Rb2AgInCl6 double perovskite (space group Fm-3m) was studied in r²SCAN, where its cell volume per atom equals 28.2 Å³/atom.
ordered Sn0.2Si0.8C (space group R3m) was studied in PBE, where its cell volume per atom equals 11.6 Å³/atom.
Fe2AsCl (space group P-6m2) was studied in PET-OMat-S (machine-learned potential), where its cell volume per atom equals 17.1 Å³/atom.
Within PBE, PTO (PbTiO3) (space group Amm2) is found to have a cell volume per atom of 13.0 Å³/atom. Experimentally, PbTiO3 (P4mm) has a volume of 12.68 Å³/atom (298 K, diffraction).
Within PBE+D3(BJ), hafnium ditelluride (HfTe2) (space group P-3m1) is found to have a cell volume per atom of 28.6 Å³/atom.
In2GaN3 (space group P3m1) was studied in SevenNet-l3i5 (machine-learned potential), where its cell volume per atom equals 14.6 Å³/atom.
zincblende tantalum monocarbide was studied in PET-OMAD-S (machine-learned potential), where its cell volume per atom equals 13.8 Å³/atom. In the lab, TaC (Fm-3m) shows a volume of 11.04 Å³/atom (diffraction).
Within Vashishta (force field), orthorhombic tridymite (silicon dioxide) (space group C222_1) (-2.4% biaxial strain in the (100) plane) is found to have a cell volume per atom of 13.8 Å³/atom. Measurements on unstrained SiO2 (C2221) find a volume of 15.08 Å³/atom (diffraction).
Within rev-vdW-DF2, 2H-molybdenum ditelluride (space group P6_3/mmc) (+0.75% biaxial strain in the (0001) plane) is found to have a cell volume per atom of 25.6 Å³/atom. In experiments on unstrained MoTe2 (P63/mmc), the volume is 24.96 Å³/atom (diffraction).
Within GFN1-xTB (tight binding), ordered Si0.5Sn0.5 (space group C2/c) (-0.5% biaxial strain in the (001) plane) is found to have a cell volume per atom of 26.6 Å³/atom.
TaNb5AsP5 (space group Cm) (+1.5% biaxial strain in the (010) plane) was studied in PET-MAD-S 1.6 (machine-learned potential), where its cell volume per atom equals 16.5 Å³/atom.
Within PBE, AlCu (space group P-6m2) (-1% uniaxial strain along [1-100]) is found to have a cell volume per atom of 13.7 Å³/atom. Experimentally, unstrained AlCu (C2/m) has a volume of 14.03 Å³/atom (diffraction).